Within r2SCAN meta-GGA, intermetallic AgGa$_6$Al$_5$ (space group C2/m) is found to have a plasma frequency of 8.00 eV, a rms Fermi velocity of 11.4 ×10⁵ m/s, a resistivity times mean free path of 9.31 ×10⁻¹⁶ Ω m², a lowest plasma frequency of 6.44 eV, a highest plasma frequency of 8.99 eV and a resistivity times mean free path along best axis of 7.69 ×10⁻¹⁶ Ω m².
Within r2SCAN meta-GGA, intermetallic NbV$_2$Ru (space group Fm$\bar{3}$m) is found to have a plasma frequency of 6.06 eV, a rms Fermi velocity of 6.27 ×10⁵ m/s and a resistivity times mean free path of 8.87 ×10⁻¹⁶ Ω m².
intermetallic Sr$_2$LaCu$_9$ (space group R$\bar{3}$m) was studied in r2SCAN meta-GGA, where its plasma frequency equals 3.36 eV, its rms Fermi velocity equals 3.68 ×10⁵ m/s, its resistivity times mean free path equals 18.0 ×10⁻¹⁶ Ω m², its lowest plasma frequency equals 3.21 eV, its highest plasma frequency equals 3.64 eV and its resistivity times mean free path along best axis equals 17.0 ×10⁻¹⁶ Ω m².
Ta3Si (space group I-4) was studied in r2SCAN meta-GGA, where its plasma frequency equals 1.78 eV, its rms Fermi velocity equals 2.05 ×10⁵ m/s, its resistivity times mean free path equals 33.8 ×10⁻¹⁶ Ω m², its lowest plasma frequency equals 1.51 eV, its highest plasma frequency equals 1.90 eV and its resistivity times mean free path along best axis equals 30.1 ×10⁻¹⁶ Ω m².
LaCo2Zn (space group Pmma) was studied in r2SCAN meta-GGA, where its plasma frequency equals 3.52 eV, its rms Fermi velocity equals 4.46 ×10⁵ m/s, its resistivity times mean free path equals 19.1 ×10⁻¹⁶ Ω m², its lowest plasma frequency equals 3.11 eV, its highest plasma frequency equals 3.79 eV and its resistivity times mean free path along best axis equals 17.0 ×10⁻¹⁶ Ω m².
Within r2SCAN meta-GGA, intermetallic La$_2$CoNi (space group P2$_1$/m) is found to have a plasma frequency of 2.18 eV, a rms Fermi velocity of 2.43 ×10⁵ m/s, a resistivity times mean free path of 27.1 ×10⁻¹⁶ Ω m², a lowest plasma frequency of 1.19 eV, a highest plasma frequency of 3.04 eV and a resistivity times mean free path along best axis of 14.5 ×10⁻¹⁶ Ω m².
intermetallic CoRh$_2$Ir$_2$ (space group Immm) was studied in r2SCAN meta-GGA, where its plasma frequency equals 5.50 eV, its rms Fermi velocity equals 3.78 ×10⁵ m/s, its resistivity times mean free path equals 6.72 ×10⁻¹⁶ Ω m², its lowest plasma frequency equals 4.19 eV, its highest plasma frequency equals 6.98 eV and its resistivity times mean free path along best axis equals 4.55 ×10⁻¹⁶ Ω m².
Within r2SCAN meta-GGA, intermetallic CaLaRh$_2$Ga$_4$ (space group Amm2) is found to have a plasma frequency of 4.11 eV, a rms Fermi velocity of 5.38 ×10⁵ m/s, a resistivity times mean free path of 16.3 ×10⁻¹⁶ Ω m², a lowest plasma frequency of 3.82 eV, a highest plasma frequency of 4.51 eV and a resistivity times mean free path along best axis of 13.7 ×10⁻¹⁶ Ω m².
intermetallic FePd$_6$Zn$_5$ (space group C2/m) was studied in r2SCAN meta-GGA, where its plasma frequency equals 3.55 eV, its rms Fermi velocity equals 5.10 ×10⁵ m/s, its resistivity times mean free path equals 22.4 ×10⁻¹⁶ Ω m², its lowest plasma frequency equals 2.62 eV, its highest plasma frequency equals 4.72 eV and its resistivity times mean free path along best axis equals 13.8 ×10⁻¹⁶ Ω m².
Within r2SCAN meta-GGA, Sr$_2$Pd$_6$CuSi (strontium palladium copper silicide) (space group C2/m) is found to have a plasma frequency of 3.69 eV, a rms Fermi velocity of 5.72 ×10⁵ m/s, a resistivity times mean free path of 21.3 ×10⁻¹⁶ Ω m², a lowest plasma frequency of 3.40 eV, a highest plasma frequency of 3.94 eV and a resistivity times mean free path along best axis of 18.6 ×10⁻¹⁶ Ω m².
Within r2SCAN meta-GGA, intermetallic La$_6$CoGa$_3$ (space group P2$_1$/c) is found to have a plasma frequency of 1.91 eV, a rms Fermi velocity of 1.98 ×10⁵ m/s, a resistivity times mean free path of 29.2 ×10⁻¹⁶ Ω m², a lowest plasma frequency of 1.76 eV, a highest plasma frequency of 2.10 eV and a resistivity times mean free path along best axis of 24.7 ×10⁻¹⁶ Ω m².
Ho$_2$Ti$_3$Si$_4$ (holmium titanium silicide) (space group P4$_1$2$_1$2) was studied in r2SCAN meta-GGA, where its plasma frequency equals 1.71 eV, its rms Fermi velocity equals 1.83 ×10⁵ m/s, its resistivity times mean free path equals 32.8 ×10⁻¹⁶ Ω m², its lowest plasma frequency equals 1.28 eV, its highest plasma frequency equals 1.89 eV and its resistivity times mean free path along best axis equals 27.5 ×10⁻¹⁶ Ω m².
intermetallic Zr$_6$CoPd (space group I4/mmm) was studied in r2SCAN meta-GGA, where its plasma frequency equals 3.45 eV, its rms Fermi velocity equals 3.28 ×10⁵ m/s, its resistivity times mean free path equals 14.8 ×10⁻¹⁶ Ω m², its lowest plasma frequency equals 3.10 eV, its highest plasma frequency equals 3.61 eV and its resistivity times mean free path along best axis equals 13.8 ×10⁻¹⁶ Ω m².
Within r2SCAN meta-GGA, Sc$_7$Ag$_2$Te$_2$ (scandium silver telluride) (space group Imm2) is found to have a plasma frequency of 2.03 eV, a rms Fermi velocity of 2.18 ×10⁵ m/s, a resistivity times mean free path of 29.6 ×10⁻¹⁶ Ω m², a lowest plasma frequency of 0.91 eV, a highest plasma frequency of 3.24 eV and a resistivity times mean free path along best axis of 12.5 ×10⁻¹⁶ Ω m².
Within r2SCAN meta-GGA, intermetallic SrMgSn (space group P4/nmm) is found to have a plasma frequency of 0.61 eV, a rms Fermi velocity of 3.29 ×10⁵ m/s, a resistivity times mean free path of 481 ×10⁻¹⁶ Ω m², a lowest plasma frequency of 0.25 eV, a highest plasma frequency of 0.73 eV and a resistivity times mean free path along best axis of 343 ×10⁻¹⁶ Ω m².
Within r2SCAN meta-GGA, Ca$_4$In$_3$Si (calcium indium silicide) (space group Pmm2) is found to have a plasma frequency of 3.47 eV, a rms Fermi velocity of 5.18 ×10⁵ m/s, a resistivity times mean free path of 24.0 ×10⁻¹⁶ Ω m², a lowest plasma frequency of 1.28 eV, a highest plasma frequency of 5.08 eV and a resistivity times mean free path along best axis of 13.0 ×10⁻¹⁶ Ω m².
Within r2SCAN meta-GGA, intermetallic MgPt$_2$Zn$_2$ (space group P4/mbm) is found to have a plasma frequency of 5.84 eV, a rms Fermi velocity of 9.60 ×10⁵ m/s, a resistivity times mean free path of 14.5 ×10⁻¹⁶ Ω m², a lowest plasma frequency of 5.08 eV, a highest plasma frequency of 6.19 eV and a resistivity times mean free path along best axis of 13.3 ×10⁻¹⁶ Ω m².
intermetallic Ba$_2$SrPt$_2$ (space group P4/mbm) was studied in r2SCAN meta-GGA, where its plasma frequency equals 1.89 eV, its rms Fermi velocity equals 3.76 ×10⁵ m/s, its resistivity times mean free path equals 56.5 ×10⁻¹⁶ Ω m², its lowest plasma frequency equals 1.81 eV, its highest plasma frequency equals 1.93 eV and its resistivity times mean free path along best axis equals 56.3 ×10⁻¹⁶ Ω m².
La2Cu3Si5 (space group Ibam) was studied in r2SCAN meta-GGA, where its plasma frequency equals 3.96 eV, its rms Fermi velocity equals 6.35 ×10⁵ m/s, its resistivity times mean free path equals 21.4 ×10⁻¹⁶ Ω m², its lowest plasma frequency equals 2.71 eV, its highest plasma frequency equals 4.69 eV and its resistivity times mean free path along best axis equals 16.6 ×10⁻¹⁶ Ω m².
intermetallic Y$_3$Sn$_5$Bi$_2$ (space group Cmmm) was studied in r2SCAN+rVV10, where its plasma frequency equals 4.27 eV, its rms Fermi velocity equals 6.58 ×10⁵ m/s, its resistivity times mean free path equals 20.0 ×10⁻¹⁶ Ω m², its lowest plasma frequency equals 2.74 eV, its highest plasma frequency equals 5.30 eV and its resistivity times mean free path along best axis equals 14.0 ×10⁻¹⁶ Ω m².
CsLuCuTe3 (space group P21/m) was studied in r2SCAN+rVV10, where its plasma frequency equals 2.07 eV, its rms Fermi velocity equals 3.66 ×10⁵ m/s, its resistivity times mean free path equals 47.3 ×10⁻¹⁶ Ω m², its lowest plasma frequency equals 0.16 eV, its highest plasma frequency equals 2.78 eV and its resistivity times mean free path along best axis equals 27.0 ×10⁻¹⁶ Ω m².
Within r2SCAN meta-GGA, Ba2IrGa7 (space group P-4m2) is found to have a plasma frequency of 3.73 eV, a rms Fermi velocity of 5.62 ×10⁵ m/s, a resistivity times mean free path of 21.9 ×10⁻¹⁶ Ω m², a lowest plasma frequency of 2.61 eV, a highest plasma frequency of 4.18 eV and a resistivity times mean free path along best axis of 18.2 ×10⁻¹⁶ Ω m².
Within r2SCAN+rVV10, Sc5Sb4Te (space group I4/m) is found to have a plasma frequency of 3.16 eV, a rms Fermi velocity of 6.15 ×10⁵ m/s, a resistivity times mean free path of 30.7 ×10⁻¹⁶ Ω m², a lowest plasma frequency of 3.12 eV, a highest plasma frequency of 3.25 eV and a resistivity times mean free path along best axis of 29.0 ×10⁻¹⁶ Ω m².
Within r2SCAN meta-GGA, Nb$_3$V$_2$Si$_3$ (niobium vanadium silicide) (space group P6$_3$/mcm) is found to have a plasma frequency of 2.15 eV, a rms Fermi velocity of 1.94 ×10⁵ m/s, a resistivity times mean free path of 24.4 ×10⁻¹⁶ Ω m², a lowest plasma frequency of 1.84 eV, a highest plasma frequency of 2.66 eV and a resistivity times mean free path along best axis of 18.0 ×10⁻¹⁶ Ω m².
Experiment gives Ta (Im-3m) a plasma energy of 7.2 eV (295 K, Drude fit). Within r2SCAN meta-GGA, tetragonal tantalum (space group P$\bar{4}$2$_1$m) is found to have a plasma frequency of 1.77 eV, a rms Fermi velocity of 1.71 ×10⁵ m/s, a resistivity times mean free path of 31.1 ×10⁻¹⁶ Ω m², a lowest plasma frequency of 1.69 eV, a highest plasma frequency of 1.93 eV and a resistivity times mean free path along best axis of 28.6 ×10⁻¹⁶ Ω m².
Within r2SCAN meta-GGA, Ba$_2$Pt$_4$AgAs$_3$ (barium platinum silver arsenide) (space group P$\bar{4}$m2) is found to have a plasma frequency of 3.94 eV, a rms Fermi velocity of 5.36 ×10⁵ m/s, a resistivity times mean free path of 17.4 ×10⁻¹⁶ Ω m², a lowest plasma frequency of 3.13 eV, a highest plasma frequency of 4.29 eV and a resistivity times mean free path along best axis of 14.6 ×10⁻¹⁶ Ω m².
Sr$_2$SnGeN (space group P2$_1$/m) was studied in r2SCAN+rVV10, where its plasma frequency equals 2.23 eV, its rms Fermi velocity equals 4.51 ×10⁵ m/s, its resistivity times mean free path equals 46.9 ×10⁻¹⁶ Ω m², its lowest plasma frequency equals 0.63 eV, its highest plasma frequency equals 3.41 eV and its resistivity times mean free path along best axis equals 20.2 ×10⁻¹⁶ Ω m².
intermetallic CaAuZn$_4$ (space group Cmcm) was studied in r2SCAN meta-GGA, where its plasma frequency equals 5.60 eV, its rms Fermi velocity equals 7.01 ×10⁵ m/s, its resistivity times mean free path equals 11.9 ×10⁻¹⁶ Ω m², its lowest plasma frequency equals 5.39 eV, its highest plasma frequency equals 6.00 eV and its resistivity times mean free path along best axis equals 10.9 ×10⁻¹⁶ Ω m².
LaRu$_2$PN (space group Cmcm) was studied in r2SCAN meta-GGA, where its plasma frequency equals 3.62 eV, its rms Fermi velocity equals 3.56 ×10⁵ m/s, its resistivity times mean free path equals 14.5 ×10⁻¹⁶ Ω m², its lowest plasma frequency equals 2.97 eV, its highest plasma frequency equals 3.91 eV and its resistivity times mean free path along best axis equals 12.7 ×10⁻¹⁶ Ω m².
La$_3$Au$_4$Ge$_4$ (lanthanum gold germanide) (space group Immm) was studied in r2SCAN meta-GGA, where its plasma frequency equals 2.90 eV, its rms Fermi velocity equals 4.61 ×10⁵ m/s, its resistivity times mean free path equals 29.1 ×10⁻¹⁶ Ω m², its lowest plasma frequency equals 2.03 eV, its highest plasma frequency equals 3.25 eV and its resistivity times mean free path along best axis equals 22.8 ×10⁻¹⁶ Ω m².
Within r2SCAN meta-GGA, intermetallic Nb$_6$WMo$_5$ (space group Immm) is found to have a plasma frequency of 7.74 eV, a rms Fermi velocity of 8.33 ×10⁵ m/s, a resistivity times mean free path of 7.14 ×10⁻¹⁶ Ω m², a lowest plasma frequency of 7.27 eV, a highest plasma frequency of 8.19 eV and a resistivity times mean free path along best axis of 6.42 ×10⁻¹⁶ Ω m².
InGa$_5$As$_4$ (indium gallium arsenide) (space group R3m) was studied in r2SCAN+rVV10, where its plasma frequency equals 2.91 eV, its rms Fermi velocity equals 10.2 ×10⁵ m/s, its resistivity times mean free path equals 59.4 ×10⁻¹⁶ Ω m², its lowest plasma frequency equals 0.38 eV, its highest plasma frequency equals 3.55 eV and its resistivity times mean free path along best axis equals 39.8 ×10⁻¹⁶ Ω m².